CeAuSb2 (P4/nmm): calculated and measured properties

Lattice constant c: experiment: 10.318 Å (tetragonal, high-temperature parent phase, 7 K, synchrotron powder XRD) | calculated: GGA-PBEsol 9.838 Å
Lattice constant a: experiment: 4.395 Å (tetragonal, high-temperature parent phase, 7 K, synchrotron powder XRD); 4.398 Å (tetragonal, SDW A phase, single crystal, 1.7 K, time-of-flight neutron diffraction) | calculated: GGA-PBEsol 4.401 Å
Band gap: experiment: 0 eV (a metal, no gap) | calculated: LDA 0.00 eV; r²SCAN 0.00 eV; GGA-PBEsol 0.00 eV; SCAN 0.00 eV; r²SCAN+rVV10 0.00 eV; GGA-PBE 0.00 eV
Net moment: experiment: 0.41 μB (saturation moment per atom, single crystal, in a saturating field, along c, saturation magnetization near 7 T along the easy c axis); 0.4125 μB (saturation moment per atom, single crystal, in a saturating field, along c, 1.5 K, vibrating sample magnetometry up to 30 T) | calculated: GGA-PBEsol 0.118 μB/atom; LDA 0.108 μB/atom; SCAN 0.136 μB/atom; r²SCAN+rVV10 0 μB/atom; GGA-PBE 0.127 μB/atom; r²SCAN 0.212 μB/atom